DFT results

MN15-L predicts that AgGa2PSe2 [I-4m2] (+1% biaxial strain in the (001) plane) has a calculated E_gap of 1.05 eV.
evGW@r²SCAN predicts that tetragonal CdIn2GeP4 [I-42m, #121] (in the CdIn2GeAs4 lattice) has a calculated E_gap of 0.82 eV.
HSEsol gives monoclinic HfPtSe4 (hafnium platinum selenide) [C2/m, #12] a calculated E_gap of 0.46 eV.
HSE06 predicts that Sr2SnSb2 [Cmc21] has a calculated E_gap of 0.39 eV.
rVV10 predicts that simple cubic P (at 10 gigapascals) has a calculated E_gap of 0.00 eV. When P (black phosphorus, Cmce) at ambient pressure is measured, the band gap is 0.3 eV (direct).
evGW@r²SCAN gives rhombohedral InAlO3 (indium aluminum oxide) [R3c, #161] ((0001)-plane biaxial strain: -1.5%) a calculated E_gap of 5.12 eV.
DD-r²SCANH gives tetragonal Bi2OS2 [P4/nmm, #129] (at 2 gigapascals) a calculated E_gap of 1.25 eV. Experiment gives Bi2OS2 (tetragonal layered, CeOBiS2 type, P4/nmm) at ambient pressure a band gap of 0.99 eV (powder, diffuse reflectance).
HSE06 predicts that tetragonal HfTiN2O [I4mm, #107] has a calculated E_gap of 2.18 eV.
PBE0 predicts that orthorhombic PbGe2Si5 [Pmm2, #25] has a calculated E_gap of 1.03 eV.
B1WC predicts that trigonal Pb3S2Te [P-3m1, #164] (P-3m1 atomic arrangement with 33% mixed pairs) has a calculated E_gap of 1.06 eV.
GW (G₀W₀@r²SCAN) predicts that monoclinic SnO2 (tin oxide) [C2/m, #12] (in the PbO2 lattice) has a calculated E_gap of 1.51 eV. In experiments on unstrained SnO2 (rutile, P42/mnm), the band gap is 3.8 eV (powder, UV-vis-NIR diffuse reflectance).
HSE06 predicts that rhombohedral RbIBr2 [R-3m, #166] (in the KIBr2 lattice) has a calculated E_gap of 2.99 eV.